DFT results

Task: estimate the PBEsol result for TiPtGe2(100) surface (space group Pmn2_1, no. 31) (thickness t = 7.4 Å).
Answer: work function Φ 4.47 eV

Q: What does r2SCAN give for B2 AlRu(110) surface (thickness t = 8.5 Å)?
A: The calculated bandgap energy is 0.00 eV.
Measurements on bulk AlRu (Pm-3m) find a band gap of 0 eV (metallic, no gap).

Q: What does PBEsol give for PtSeTe (space group Cm)?
A: The length of lattice vector a is 12.05 Å, the lattice constant b is 3.909 Å and the lattice parameter c is 8.478 Å.

Task: estimate the r2SCAN result for the neutral Nb vacancy in MoNbTe4 (space group P-6m2, no. 187) (24-atom host supercell).
Answer: DOS near E_F (about ±0.4 eV) 0.293 states/eV per atom